First-principles data

PBEsol run on PdAlSn (P4mm), at 4 GPa finished: volume = 17 Å³ per atom
r²SCAN run on CoErC (P4_2/mmc, no. 131), +0.8% uniaxial strain parallel to [100] finished: theoretical band gap = 0.0 eV
PBEsol+DMFT run on BaAg2MnS4 (I222), +0.75% shear strain between [001] and [100] finished: theoretical band gap = 0.0 eV
LDA run on SnY4S7 (P-3m1), at 1.5 GPa finished: volume = 23 Å³ per atom
r²SCAN run on NbPt (R-3m) finished: density of states within about 0.2 eV of the Fermi level = 0.740 states/eV per atom, shear modulus (Hill average) = 79.31 GPa, Young's modulus (Hill average) = 213.5 GPa, energy relative to the Pmma structure = 324.9 meV/atom, Poisson's ratio (Hill average) = 0.346, longitudinal speed of sound in a polycrystal = 4.802 km/s
MACE-MPA-0 (machine-learned potential) run on Li5SbO4 (C2/m, no. 12) (remark: without LO-TO splitting) finished: highest zone-center phonon = 560 cm⁻¹
PBEsol run on PdMg2O3 (Immm, no. 71), keeping the Mg2NiO3 lattice (remark: doubtful: a missing or small moment may come from starting with too little spin, or none) finished: density of states within about 0.4 eV of the Fermi level = 0.454 states/eV per atom
SevenNet-0 (machine-learned potential) run on ZnCo3Ca2 (R-3m, no. 166) finished: bulk modulus = 73 GPa
PBEsol run on Cu13Co2 (C2/m) finished: density of states within about 0.4 eV of the Fermi level = 0.729 states/eV per atom, spin polarisation near the Fermi level = -52.65 %, largest spin moment on one atom = 1.169 μB
PBEsol run on In2Ni3Pd2 (C2/m, no. 12) finished: density = 10.38 g/cm³, mean distance to the nearest neighbour = 2.662 Å, lattice constant a = 8.566 Å, lattice constant b = 3.802 Å, lattice constant c = 6.135 Å, β of the conventional cell = 97.79 °
PBEsol run on FeRh5Ni2 (I4/mmm) finished: formation energy = 0.0 eV per atom
PBEsol+DMFT run on Fe2Ca2N3 (C2/m, no. 12), -1.6% uniaxial strain parallel to [010] finished: theoretical band gap = 0.0 eV
PBEsol run on AuFe8 (Immm, no. 71), FM state finished: lattice constant a = 2.952 Å, lattice constant b = 8.515 Å, lattice constant c = 8.530 Å, density = 9.970 g/cm³, mean distance to the nearest neighbour = 2.414 Å
HSE06 run on BaF2 (P4/nmm, no. 129), -1.5% uniaxial strain parallel to [110] finished: theoretical band gap = 8.5 eV; vs observed: unstrained BaF2 (Fm-3m): band gap 10.6 eV (probably a direct gap, at 298 K, by two-photon absorption)
HSE06 run on Ni2RhTa (P4/mmm, no. 123) finished: formation energy = -0.5 eV per atom
PBEsol run on BaCdAsF (P4/nmm), -0.75% uniaxial strain along [001] finished: mean transverse strain = 0.204 %
rev-vdW-DF2 run on InOBr (Pmmn, no. 59), keeping the TlOBr lattice finished: shear modulus (Hill average) = 16.24 GPa, Young's modulus (Hill average) = 38.58 GPa, Poisson's ratio (Hill average) = 0.188
PET-OMat-S (machine-learned potential) run on Pd3PtMg2 (Cmmm, no. 65), +0.75% (001) biaxial strain finished: volume = 16 Å³ per atom
BEEF-vdW run on Pt7Ti (I4/mmm, no. 139) finished: volume = 16 Å³ per atom
r²SCAN run on Al2Ga2NP3 (Cm, no. 8), +2% (100) biaxial strain finished: electron effective mass = 0.34 electron masses
vdW-DF2 run on Hf2ZrSe4Te2 (P-3m1) finished: volume = 31 Å³ per atom
HSE06 run on La2YScO6 (P-6m2), -1% uniaxial strain along [0001] finished: lattice constant a = 6.063 Å, lattice constant c = 6.090 Å, density = 4.348 g/cm³, mean distance to the nearest neighbour = 2.252 Å, shortest distance from Sc to its first shell of neighbours = 2.206 Å, longest distance from Sc to its first shell of neighbours = 2.206 Å
r²SCAN run on C4H10Cl2N10Zn (C2/c, no. 15), at a pressure of 4 GPa (remark: doubtful) finished: electron effective mass = 8.51 electron masses
r²SCAN run on cubic spinel Ga2ZnO4, +0.8% uniaxial strain parallel to [001] (remark: doubtful) finished: hole mass (harmonic mean over directions) = 1.598 m_e